Computed values

Formula, Symmetry, Case, Functional, Remark, Computed band gap [eV], lab value
triclinic La4Cu6MnS10, "P-1, triclinic", at the r2SCAN geometry, mBJ, -, 1.63, -
hexagonal Hg3AsS4Br, "P6_3mc, hexagonal", at the r2SCAN geometry, PBE0, -, 3.05, "optical gap = 2.43 eV (taken as an indirect gap, at room temperature, from a Tauc plot of absorption, on a single crystal)"
orthorhombic Fe4O5, "Cmcm, orthorhombic", -, vdW-DF2, -, 0.00, -
rock-salt SrS, Fm-3m, on the r2SCAN+rVV10 structure, G0W0@HSE06, -, 4.56, band gap = 4.1 eV (298 K)
defect chalcopyrite mercury thiogallate, "I-4, tetragonal", -, RPBE, -, 1.52, "band gap = 2.84 eV (single crystal, photoelectric measurements)"
TiS3, P21/m, on the r2SCAN+rVV10 structure, G0W0@HSE06, -, 1.28, band gap = 1.3 eV
cadmium thiogallate (CdGa2S4), -, at the r2SCAN geometry, LC-ωPBE, -, 8.27, "band gap = 3.44 eV (298 K, direct; nature of gap disputed, absorption)"
perovskite neodymium scandate, -, -, revPBE, 4f levels left out, 4.35, "NdScO3 (Pnma): optical gap = 5.52 eV (extrapolated as a direct edge, at an unstated temperature, by spectroscopic ellipsometry, on a film)"